formula & symmetry & system & functional & remark & result & experiment \\
\hline
VTiN2(110) & #123 & thickness t = 10.3 Å & LDA & - & work function φ 3.80 eV & - \\
Ru2LaP2 & #139 & Se dopant on a P site, 1-in-10 replacement & MACE-MPA-0 (machine-learned potential) & - & substitution energy E_sub 0.92 eV & - \\
InLiO2 & #141 & ε_biaxial = +1.2%, strain plane (001) & HSE06@PBE & - & theoretical largest gap near EF 3.353 eV; theoretical gap between the highest occupied and lowest unoccupied levels 3.353 eV & unstrained InLiO2 (tetragonal, I41/amd): band gap = 4.0 eV (powder, UV-vis diffuse reflectance) \\
ScInN2 & Pmmn & - & PET-MAD-S 1.6 (machine-learned potential) & - & Voigt–Reuss–Hill shear modulus 117.2 GPa; Young's modulus (Voigt–Reuss–Hill average) 292.2 GPa & - \\
Sn3SiO8 & #3 & - & PBE+D3 & doubtful: it includes the strain energy of another functional's geometry & energy of mixing ΔE_mix (reference states: SnO2 and SiO2, both in space group Pbcn) 63.66 meV/atom & - \\
monoclinic CoGe(100) & - & thickness t = 17.4 Å & SevenNet-l3i5 (machine-learned potential) & - & E_surf 1.60 J/m² & - \\
Ge2Si3 & #8 & neutral vacant Ge site (next to 1 Ge and 3 Si), supercell of 30 atoms & GGA-PBEsol & - & theoretical gap between the highest occupied and lowest unoccupied levels 0.000 eV & - \\
GeSiO4 & Cmmm & neutral O vacancy (next to 2 Ge and 1 Si), under -1.5% of biaxial strain in the (001) plane ({001} on the underlying tetragonal axes), 24-atom cell & GGA-PBEsol & - & avg. 1NN radial relaxation around the defect (+ outward, − inward) -0.091 Å; largest displacement magnitude among host-lattice atoms 0.178 Å & - \\
face-centered cubic Ag(111) & - & thickness t = 4.8 Å & PET-OMAD-S (machine-learned potential) & - & E_surf 0.98 J/m² & Ag (Fm-3m): mean surface energy = 1.14 J/m² (crystal-vapour) \\
chalcopyrite CuInSe2 & I-42d & (110) surface, 8.2 Å film & LDA & - & EA 4.65 eV & CuInSe2 (I-42d): electron affinity = 4.6 eV \\
Mo2P2O & R-3m & - & LDA & - & V/N 17.3 Å³ per atom & - \\
alpha-quartz SiO2 & P3221 & (0001) surface, 9.1 Å film & GGA-PBEsol & - & EA 4.66 eV & SiO2 (amorphous): electron affinity = 0.9 eV (298 K) \\